Formula; Symmetry; System; Functional; Remark; Result; lab value
Ir2Sn2SeS; Pc; -; r²SCAN; doubtful; mh* (harmonic average over directions) 0.334 mₑ; -
RbCoO2; P63/mmc; -; LDA+U; -; "mh* (harmonic average over directions) 2.694 mₑ; G_VRH 92.72 GPa; Young's modulus (Voigt–Reuss–Hill average) 232.6 GPa; stiffness matrix element C11 326.9 GPa; stiffness matrix element C12 94.82 GPa"; -
Hf2TiCrN4; Cmmm; -; GGA-PBEsol; -; net spin moment 0.2 μB per atom; -
hexagonal delafossite ScCuO2; -; -0.75% uniaxial strain along [0001]; HLE17; -; computed bandgap energy 3.0 eV; unstrained ScCuO2 (3-layer polytype, R-3m): optical gap = 3.88 eV (powder, UV-vis absorption spectra)